Computed values

We ran r2SCAN meta-GGA on Ga substituting for B (site 2 of 2) in orthorhombic Al2B3N5 in #44 (1 in 15) and found that its cell parameter a is 2.788 Å, its lattice constant b is 13.90 Å, its c lattice constant is 4.013 Å, its ⟨dNN⟩ (dopant site, 4-fold coordination) is 1.887 Å and its ΔV_atom/V_atom is 2.817 %.

We ran r2SCAN+D3(BJ) on Bi substituting for Se (site 2 of 5) in Hf4S3Se5 in Pm (1 in 10) and found that its cell parameter a is 6.425 Å, its lattice constant b is 3.671 Å, its c lattice constant is 12.48 Å, its ⟨dNN⟩ (dopant site, 3-fold coordination) is 2.997 Å and its ΔV_atom/V_atom is 1.981 %.

We ran HSE06 hybrid DFT on AgCuAlGaSe2Te2 in C2 and found that its cell parameter a is 8.497 Å, its lattice constant b is 11.58 Å, its c lattice constant is 5.975 Å, its ρ is 5.380 g cm⁻³, its mean nearest-neighbour (NN) spacing is 2.511 Å and its mean Al–neighbor distance (4 nearest neighbors) is 2.513 Å.

When a 2D slab of InSb2S4F is calculated with HSE06 hybrid DFT, the cell parameter a is 3.837 Å, the lattice constant b is 16.72 Å and the thickness excluding van der Waals radii is 4.963 Å.

We ran r2SCAN meta-GGA on orthorhombic Rb4KF5 in #71 and found that its cell parameter a is 3.934 Å, its lattice constant b is 5.583 Å and its c lattice constant is 19.73 Å.

We ran r2SCAN meta-GGA on Pa3As4 in I-43d and found that its cell parameter a is 8.563 Å.

When trigonal YbAl2Ge2 in #164 is calculated with r2SCAN meta-GGA, the cell parameter a is 4.178 Å and the c lattice constant is 6.878 Å. Experiment gives it a = 4.179, c = 7.069 Å (293 K, diffraction).

When In substituting for Sn in U2Fe2Sn in P4/mbm (16.7% In) is calculated with r2SCAN meta-GGA, the cell parameter a is 7.252 Å, the c lattice constant is 3.316 Å, the ⟨dNN⟩ (dopant site, 14-fold coordination) is 3.097 Å and the ΔV_atom/V_atom is -0.025 %.

We ran r2SCAN meta-GGA on vanadium substituting for Nb in orthorhombic NbSn5 in #51 (1 in 4) and found that its cell parameter a is 9.784 Å, its lattice constant b is 4.108 Å, its c lattice constant is 7.352 Å, its ⟨dNN⟩ (dopant site, 9-fold coordination) is 2.868 Å and its ΔV_atom/V_atom is -0.927 %.

When tetragonal Zr3Co2Ag in #123 is calculated with r2SCAN meta-GGA, the cell parameter a is 3.151 Å, the ρ is 8.025 g cm⁻³, the mean nearest-neighbour (NN) spacing is 2.776 Å and the mean Ag–neighbor distance (12 nearest neighbors) is 3.073 Å.

When triclinic Cd10SSe5Te4 in #1 is calculated with r2SCAN meta-GGA, the cell parameter a is 4.441 Å, the lattice constant b is 7.689 Å and the c lattice constant is 18.30 Å.

We ran r2SCAN meta-GGA on Mn substituting for Cu in SrCuO2 in Cmcm (1 in 8) and found that its cell parameter a is 3.577 Å, its lattice constant b is 16.20 Å, its c lattice constant is 3.963 Å, its ⟨dNN⟩ (dopant site, 4-fold coordination) is 1.883 Å and its ΔV_atom/V_atom is 0.713 %.